DFT results

At the HSE03 level, ScOF (space group R-3m, no. 166) shows a calculated VBM–CBM gap of 6.00 eV.
At the PET-OMAD-S (machine-learned potential) level, RuCoNi2Si8 (space group Cmmm, no. 65) (at 12 GPa) shows an average volume per atom of 12.5 Å³ per atom.
According to TPSS, RbKNb2O6 (space group P4/mmm, no. 123) (-1.6% uniaxial strain along [001]) has a calculated Eg (direct) of 1.614 eV.
According to PET-OMAD-S (machine-learned potential), tetragonal BaTiO3 has an average volume per atom of 12.7 Å³ per atom. Measurements on it find a volume of 12.85 Å³/atom (diffraction).